DFT results

## zincblende copper monochloride [F-43m]
r²SCAN0 results
static dielectric constant: 5.9
measured: static permittivity = 7.5 (cubic -43m, single crystal)

## lithium perchlorate [Pnma]
RPBE results
volume per atom: 14.1 Å³ per atom
measured: volume = 11.91 Å³/atom (173 K, diffraction)

## tetragonal potassium trifluorocuprate(II) [I4/mcm]
B3LYP results
formation energy: -2.41 eV per atom

## Heusler Co2MnSn
rev-vdW-DF2 results
m_spin(Co): 0.99 μ_B
m_spin(Mn): 3.12 μ_B
measured: ordered moment = 0.75 μB (L2_1, for Co), ordered moment = 4 μB (L2_1, for Mn)

## orthorhombic lithium gallium diselenide
r²SCAN+rVV10 results
theoretical band gap: 2.75 eV
measured: band gap = 3.34 eV (single crystal, 298 K)

## cuprostibite (dicopper antimonide)
r2SCAN meta-GGA results
formation energy: 0.03 eV per atom
measured: formation enthalpy = -12.6 kJ/mol (298 K)

## dicalcium cuprate [Immm]
BEEF-vdW results
formation energy: -2.22 eV per atom

## alpha-CsCl [Pm-3m]
SCAN results
aggregate shear modulus: 12.7 GPa
Young's modulus (isotropic average): 32.0 GPa
aggregate Poisson's ratio: 0.257
second-order elastic constant C11: 44.0 GPa
second-order elastic constant C12: 10.9 GPa
second-order elastic constant C13: 10.9 GPa
measured: shear modulus = 10.03 GPa (CsCl type, 298 K, Hill average from single-crystal constants, ultrasonic pulse), Young's modulus = 25 GPa, Poisson's ratio = 0.27 (cubic, polycrystal, 293 K), C11 = 36.44 GPa (single crystal, 298 K), C12 = 8.93 GPa (single crystal, 286 K)

## A15 vanadium-gallium
BEEF-vdW results
total magnetic moment per atom: 0.23 μB per atom

## skutterudite rhodium triantimonide, on the r2SCAN structure
HSE06 with spin-orbit coupling results
theoretical band gap: 0.10 eV

## C14 zirconium dialuminide
DFT (PBEsol) results
formation energy: -0.55 eV per atom
measured: formation enthalpy = -40.8 kcal/mol (298 K)

## baddeleyite (zirconium(IV) oxide)
vdW-DF-cx, Reuss's bound, as under hydrostatic pressure results
bulk elastic modulus: 140 GPa
measured: bulk modulus = 159 GPa (powder, 298 K, synchrotron X-ray diffraction under hydrostatic pressure)

## CsDyZnTe3 [Cmcm]
r2SCAN meta-GGA results
volume per atom: 36.8 Å³ per atom
measured: volume = 35.46 Å³/atom (153 K, diffraction)

## tetragonal strontium tungsten oxide
RPBE results
remark: the highest polar mode's
frequency of the q = 0 transverse optical mode: 771 cm⁻¹

## ScPd [Pm-3m]
revPBE+D3 results
volume per atom: 17.1 Å³ per atom
measured: volume = 17.69 Å³/atom (diffraction)

## In4Se3 [Pnnm]
B3LYP results
remark: it relaxed far from the starting structure
theoretical band gap: 1.40 eV
measured: band gap = 0.64 eV (orthorhombic, direct)